Simulation summary

| Compound | Space group | System | Functional | Remark | Result | measured |
|---|---|---|---|---|---|---|
| Pb5SSe2Te2 | R-3m, no. 166 | R-3m atomic arrangement with 43% mixed pairs | MACE-MPA-0 (machine-learned potential) | - | shear modulus (Hill average) 21.49 GPa; Young's modulus (Hill average) 55.08 GPa; elastic constant C11 68.90 GPa; elastic constant C12 24.45 GPa; elastic constant C13 32.79 GPa; elastic constant C33 60.48 GPa | - |
| CdZn4SeTe4 | Cm, no. 8 | [0001], [1-100] shear strain component = +2.4% | Stillinger-Weber (force field) | - | energy relative to the unstrained cell 1.119 meV/atom; shear stress 0.528 GPa | - |
| MgCu2SiSSe3 | Cm, no. 8 | (001) in-plane biaxial strain of +1.6% | HSE06 | - | volume 21.6 Å³/atom | - |
| Mg2GeO4 | C2/m, no. 12 | - | MACE-MPA-0+D3(BJ) (machine-learned potential) | - | shear modulus (Hill average) 70.75 GPa; Young's modulus (Hill average) 182.1 GPa; Poisson's ratio (Hill average) 0.287; longitudinal speed of sound in a polycrystal 7.352 km/s; transverse speed of sound in a polycrystal 4.019 km/s; elastic Debye temperature 618.7 K | Mg2GeO4 (Pnma): longitudinal speed of sound 7.4 km/s (polycrystal, 98.3% dense, 293 K, ultrasonic); Mg2GeO4 (olivine structure, Pnma): transverse speed of sound 4.4 km/s (polycrystal, bulk density 4.028 g/cm3); Mg2GeO4 (spinel, Fd-3m): shear modulus 110 GPa (single crystal, 298 K) |
| MoRh6Ga | P4/mmm | - | HSE06 | - | energy of formation -0.44 eV/atom | - |
| Ta2Nb2CN3 | Cm, no. 8 | uniaxial strain ∥ [100]: -1% | SevenNet-l3i5 (machine-learned potential) | - | energy relative to the unstrained cell 1.340 meV/atom; uniaxial stress, positive in tension -3.873 GPa | - |
| W2S3Se | R3m, no. 160 | R3m atomic arrangement with 5% mixed pairs | r2SCAN+D3(BJ)-ATM | - | volume 18.8 Å³/atom | - |
| 1T-PdSe2 | - | [0001], [1-100] shear strain component = +3.6% | PET-OMAD-S (machine-learned potential) | doubtful: it relaxed to a cell whose proportions differ from the given one's by over 8% | energy relative to the unstrained cell 1.350 meV/atom; shear stress 0.678 GPa | - |
| Mn2V3Pt2Ni3 intermetallic | P4/mmm, no. 123 | - | PBEsol | - | elastic constant C13 155.7 GPa; elastic constant C33 310.7 GPa; elastic constant C44 130.1 GPa; largest spin moment on one atom 3.098 μB; Poisson's ratio (Hill average) 0.289; longitudinal speed of sound in a polycrystal 5.357 km/s | - |
| WSi4C5 | P3m1, no. 156 | - | GFN1-xTB (tight binding) | - | volume 11.8 Å³/atom | - |
| CrMn3Ni2 | Amm2 | +2.4% biaxial strain in the (001) plane | PBEsol | - | density of states within about 0.2 eV of the Fermi level 1.426 states/eV per atom; mean in-plane stress, positive in tension 9.992 GPa | - |
| Ti2Ru intermetallic | P-3m1, no. 164 | - | r2SCAN+rVV10 | - | net moment 0.42 μB/atom | - |
| KTaO2 (potassium tantalum oxide) | P63/mmc, no. 194 | - | PBEsol | - | density 8.473 g/cm³; mean distance to the nearest neighbour 2.256 Å; lattice constant a 2.985 Å; lattice constant c 12.81 Å; mean distance from the K site to its 6 nearest neighbours 2.579 Å | - |
| PbGe3C2 | P3m1 | - | r2SCAN | - | density 6.951 g/cm³; mean distance to the nearest neighbour 2.062 Å; lattice constant a 3.674 Å; lattice constant c 9.179 Å; mean distance from the Pb site to its 3 nearest neighbours 2.292 Å | - |
| La4PdPt3Si4 (lanthanum palladium platinum silicide) | C2, no. 5 | (001) in-plane biaxial strain of -1% | PBEsol | - | density of states within about 0.4 eV of the Fermi level 0.676 states/eV per atom; energy relative to the unstrained cell 2.523 meV/atom; mean in-plane stress, positive in tension -1.794 GPa | - |
| Tl5Br4I | C2/m, no. 12 | (001) in-plane biaxial strain of -1.5% | evGW0@PBEsol | - | theoretical smallest direct gap 3.163 eV | - |
| In2O3 | C2/m | -1.5% biaxial strain in the (001) plane | PBEsol | - | volume 12.1 Å³/atom | unstrained In2O3 (R-3c): volume 12.61 Å³/atom (diffraction) |
| NbS | I41md | - | MACE-MPA-0 (machine-learned potential) | - | bulk modulus 282 GPa | - |
| Au5Zn3 intermetallic | P4/mmm, no. 123 | (001) biaxial strain, ε∥ = +1.5%, ε⊥ = 0 | MS-PBEl | - | density of states within about 0.2 eV of the Fermi level 0.235 states/eV per atom | - |
| RhCo3Ag | R3m | - | BEEF-vdW | - | volume 13.4 Å³/atom | - |
| Fe3Al | Fm-3m | +2% biaxial strain in the (111) plane | PBEsol | - | net moment 1.48 μB/atom | unstrained Fe3Al (Fm-3m): saturation moment per atom 1.3 μB |
| NaP3O8 | C2/m | -3% uniaxial strain along [001] | DSH | - | theoretical band gap 9.31 eV | - |
| NaLaTi2O6 (sodium lanthanum titanium oxide) | P4/mmm, no. 123 | - | r2SCAN | doubtful | hole mass (harmonic mean over directions) 1.415 m_e | - |
| PrNiSi (praseodymium nickel silicide) | P4/nmm, no. 129 | - | HSE06 | - | density of states within about 0.2 eV of the Fermi level 0.585 states/eV per atom; spin polarisation near the Fermi level 22.29 %; largest spin moment on one atom 2.045 μB | - |